{"formula": "Mg(BF₄)F", "sg": "C2/c, no. 15", "xc": "r2SCAN+rVV10", "atomic volume [Å³/atom]": 11.2}
{"formula": "Fe₆Al₂C", "sg": "Fm3̄m, no. 225", "xc": "r2SCAN", "atomic volume [Å³/atom]": 11.5}
{"formula": "CuHf₄Ge₄Se₁₂", "sg": "R3m, no. 160", "xc": "r2SCAN+D4", "atomic volume [Å³/atom]": 24.3}
{"formula": "monocalcium aluminate", "sg": "P2₁/m, no. 11", "xc": "HSE06", "atomic volume [Å³/atom]": 10.1, "lab value": "CaAl2O4 (P21/c): volume = 12.73 Å³/atom (diffraction)"}
{"formula": "Ti4CuAu3", "sg": "P4/nmm", "xc": "r2SCAN", "atomic volume [Å³/atom]": 16.2}
{"formula": "Cu₇Sn₆Bi₃", "sg": "R3̄m, no. 166", "xc": "r2SCAN+rVV10", "atomic volume [Å³/atom]": 20.5}
{"formula": "scheelite-type barium tungstate", "xc": "r2SCAN+rVV10", "atomic volume [Å³/atom]": 16.5}
{"formula": "K2MgSiS4", "sg": "I-42m", "xc": "r2SCAN+rVV10", "atomic volume [Å³/atom]": 22.9}